With DFT-LDA, we obtain for Ba2Si3O8 (C2/m, monoclinic) a theoretical band-gap energy of 3.4 eV.
Calculations on KPH (P1, triclinic) (+1.5% uniaxial strain along [100]) with CAM-B3LYP yield a theoretical band-gap energy of 5.6 eV.
Calculations on CoPS (Pmn21, orthorhombic) with HSE06 hybrid DFT yield a theoretical band-gap energy of 1.1 eV. In the lab, CoPS (pyrite-type derivative, tetragonal) shows a band gap of 0.4 eV (298 K).
Calculations on Co3Pt2PdNi6 (Pmm2, orthorhombic) with HSE06 hybrid DFT yield a theoretical band-gap energy of 0.0 eV.
Calculations on MgCuSTe (P4/mmm, tetragonal) with HSE06 hybrid DFT yield a theoretical band-gap energy of 0.0 eV.
Calculations on Cd2Hg3ZnS6 (P3m1, trigonal) with B1WC yield a theoretical band-gap energy of 1.2 eV.
Calculations on BeZn4S3Se2 (I-4m2, tetragonal) with DD-r²SCANH yield a theoretical band-gap energy of 3.8 eV.
Calculations on wadsleyite (Mg2SiO4) (at 20 GPa) with r²SCANh yield a theoretical band-gap energy of 7.2 eV. As measured, Mg2SiO4 (forsterite, Pnma) at ambient pressure has a band gap of 7.8 eV.
Calculations on C4H12F4O2Se2Sn2 (P-1, triclinic) (at 8 GPa) with rVV10 yield a theoretical band-gap energy of 3.3 eV.
Calculations on ordered Rb0.5K0.5HI2 (I422, tetragonal) (+3% uniaxial strain along [100], other dimensions held) with DFT (PBEsol) yield a theoretical band-gap energy of 3.7 eV.
Calculations on Sc2VAsO8 (Amm2) (+2.25% biaxial strain in the (001) plane) with HSE06 hybrid DFT yield a theoretical band-gap energy of 4.9 eV.
Calculations on Sr (Im-3m) with DFT-LDA yield a theoretical band-gap energy of 0.0 eV. In experiments on Sr (Fm-3m), the band gap is 0 eV (a metal, no gap).
With HSE06 hybrid DFT, we obtain for KRhSe2 (R-3m) (+2% uniaxial strain along [0001], other dimensions held) a theoretical band-gap energy of 1.8 eV.
With DFT (PBEsol), we obtain for La2PdNiBi2 (P-6m2, hexagonal) a theoretical band-gap energy of 0.0 eV.
With GW (G₀W₀@HSE06), we obtain for MgCu2SiSSe3 (Cm, monoclinic) (Cm order with 67% unlike pairs) a theoretical band-gap energy of 2.3 eV.
Calculations on Fe3PtNi2 (P3m1, trigonal) (on the lattice of Ru3PtNi2) with MS-PBEl yield a theoretical band-gap energy of 0.0 eV.